## ordered PbS0.5Se0.5 [R-3m], Sb(Pb) defect, 1 in 14
DFT (PBEsol) results
lattice constant a: 4.224 Å
lattice constant c: 20.82 Å
mean distance from the doped site to its 6 nearest neighbours: 2.850 Å
change in volume per atom: -0.812 %

## HfTa2C3 [I4/mmm], (001) surface, 20.2 Å film
MACE-MPA-0 (machine-learned potential) results
surface energy: 2.10 J/m2

## Al12Hf3Sc [P4mm], In(Al) defect (site 7 of 8), 1 in 24
r2SCAN meta-GGA results
density of states within about 0.4 eV of the Fermi level: 0.262 states/eV per atom

## fluorite-type cobalt disilicide, Ni(Co) defect, 1 in 8
r2SCAN+rVV10 results
density of states within about 0.4 eV of the Fermi level: 0.306 states/eV per atom

## gallium orthoniobate(010) surface [Cmmm], 10.0 Å film
DFT (PBE) results
calculated band gap: 1.72 eV

## CHf2N3Zr2(11-20) surface [R3m], 4.8 Å film
r2SCAN meta-GGA results
density of states within about 0.2 eV of the Fermi level: 0.507 states/eV per atom

## CMoNTa(11-20) surface [P-6m2], 7.2 Å film
r2SCAN meta-GGA results
surface energy: 1.32 J/m2

## ordered Sn0.5Ge0.5Se0.5Te0.5 [Pm], nanosheet, 1 layer
HSE06@PBE results
remark: doubtful
ionization energy: 3.91 eV

## Hg3SeTe2(11-20) surface [P3m1], 4.5 Å film
DFT (PBEsol) results
ionization energy: 5.10 eV

## zincblende gallium bismide(110) surface [F-43m], 4.5 Å film
DFT (PBEsol) results
electron affinity: 3.81 eV

## AuPtSn8(100) surface [C222], 12.9 Å film
r2SCAN meta-GGA results
remark: doubtful: it includes the strain energy of another functional's geometry
surface energy: 0.56 J/m2

## cadmium(II) chloride [R-3m]
HSE06 hybrid DFT results
calculated smallest direct gap: 5.088 eV
observed: band gap = 6.4 eV (single crystal, near-normal-incidence reflectance)

## SrAg2Si2 [I4/mmm]
vdW-DF-C09 results
density of states within about 0.2 eV of the Fermi level: 0.294 states/eV per atom

## ilmenite magnesium metastannate(11-20) surface, 10.5 Å film
DFT-LDA results
surface energy: 1.85 J/m2

## GaIrLi2 [F-43m], Si(Ga) defect, 1 in 8
DFT-LDA results
density of states within about 0.4 eV of the Fermi level: 0.301 states/eV per atom

## aurous sulfide [Pn-3m], S(i)^{×} defect, 24-atom cell, Au-rich
MACE-MPA-0 (machine-learned potential) results
defect formation energy: 1.90 eV